compound  symmetry  system  theory  remark  result  expt.
GaB2N2P  P3m1  -  PET-OMAD-S (machine-learned potential)  -  B0 203 GPa  -
NbAs  Fm-3m  -  DFT-PBE  -  ρ_calc 7.597 g/cm3; avg. NN distance rNN 2.637 Å; unit-cell edge length a 5.274 Å; mean bond length between the As site and its 6 nearest neighbours 2.637 Å  NbAs (tetragonal, I41md): density 7.93 g/cm³
B3AlP2Sb2  Amm2  [100], [010] shear strain component = +3.6%  PET-OMAD-S (machine-learned potential)  -  energy difference ΔE with respect to the unstrained lattice 2.744 meV atom⁻¹; shear stress component 1.447 GPa  -
K2La2V3O10  I4/mmm  -  CHGNet 0.3.0 (machine-learned potential)  -  C44 17.87 GPa; ν (Hill average) 0.325; aggregate compressional wave velocity VP 4.671 km/s; vt (polycrystal) 2.376 km/s; Debye temperature from elastic wave velocities 334.4 K  -
ScInGaAlO6  R3  ε_biax = -1.5% in the (0001) plane  DFT-PBE  -  energy difference ΔE with respect to the unstrained lattice 6.620 meV atom⁻¹; mean in-plane normal stress in the tension-positive convention -6.368 GPa  -
FeCoSn2  P6/mmm  ε_biax = +3.6% in the (0001) plane  DFT-PBE  -  mean atomic volume 19 Å^3/atom  -
ScSbO4  Cmmm  -  DFT-PBE  doubtful: the differences between the cells may be largely numerical noise or rounding  conduction-band effective mass 0.33 m₀  -
MnFe2  P-3m1  ε_biax = +0.75% in the (10-10) plane  DFT-PBE  -  electronic DOS in a window of about ±0.2 eV centered on the Fermi energy 1.213 states/eV per atom; average vF 2.754 10⁵ m/s; spin polarization near the Fermi level 53.10 %; maximum spin magnetic moment on a single atom 2.108 μB; energy difference ΔE with respect to the unstrained lattice 1.484 meV atom⁻¹; mean in-plane normal stress in the tension-positive convention 2.904 GPa  -
AgCl  P63mc  -  DFT-PBE  -  ρ_calc 4.293 g/cm3; avg. NN distance rNN 2.617 Å; unit-cell edge length a 4.300 Å; lattice parameter c 6.924 Å; d_min(Ag–any atom) 2.617 Å  AgCl (Fm-3m): density 5.56 g/cm³ (single crystal, 293 K)
HfTiO4  Pc  +1% biaxial strain in the (001) plane  GW (G0W0 from PBEsol)  doubtful: the k-points may have missed a band edge, or a crossing of bands  theoretical band gap 4.6 eV  HfTiO4 (orthorhombic, Pbcn): optical gap 3.42 eV (film, annealed, indirect allowed transition, XPS Hf:Ti 0.38:0.62, optical absorption)
CsCl-type RuSi  -  -  DFT-PBEsol  -  mean atomic volume 12 Å^3/atom  -
Cs3Sb  Fm-3m  at 2 GPa  r²SCAN+D3(BJ)-ATM  -  mean atomic volume 42 Å^3/atom  -
inverse perovskite Ba3PbO  -  -  DFT (LDA)  -  mean atomic volume 31 Å^3/atom  volume 32.54 Å³/atom (diffraction)
In6TeS5  -  two-dimensional crystal, uniaxially strained by +1.5% along a shortest lattice vector, transverse dimensions unchanged  DFT-PBE  doubtful  conduction band minimum below the vacuum level 4.5 eV  -
ordered Sb2Se0.5Te2.5  R-3m  ε_biax = -0.75% in the (001) plane  DFT (LDA)  -  energy difference ΔE with respect to the unstrained lattice 0.883 meV atom⁻¹; mean in-plane normal stress in the tension-positive convention -0.616 GPa  -
Na3AsS4  P-43m  -  DFT-PBEsol  -  ν (Hill average) 0.344  -
In3AsSb2  Imm2  -  DFT-PBE  -  unit-cell edge length a 4.576 Å; lattice constant b 13.72 Å; lattice parameter c 6.451 Å; ρ_calc 5.437 g/cm3; avg. NN distance rNN 2.740 Å  -
Sr2AlNbO6  P4/mmm  -  DFT-PBE  doubtful: it includes the strain energy of another functional's geometry  ΔEf -2.9 eV per atom  -
Mg2FeZn2O5  C2/m  -  PBE+U  -  total magnetic moment per atom 0.0 Bohr magnetons per atom  -
CSi7  Pm  -  GFN1-xTB (tight binding)  -  vt (polycrystal) 4.719 km/s; Debye temperature from elastic wave velocities 586.5 K  -
ordered Sn0.5Ge0.5O2  Cmmm  [010], [001] shear strain component = +2.25%  PBE+D3(BJ)  -  theoretical minimum direct energy gap 0.585 eV  -
TiCrCN  R3m  -  DFT (LDA)  not the ground state  total magnetic moment per atom 0.1 Bohr magnetons per atom  -
rhombohedral BiAlO3  -  ε_biax = -3% in the (0001) plane  DFT-PBEsol  -  theoretical minimum direct energy gap 2.833 eV  -
Rb6CoGe2O8  P-1  -  DFT-r2SCAN  -  total magnetic moment per atom 0.2 Bohr magnetons per atom  -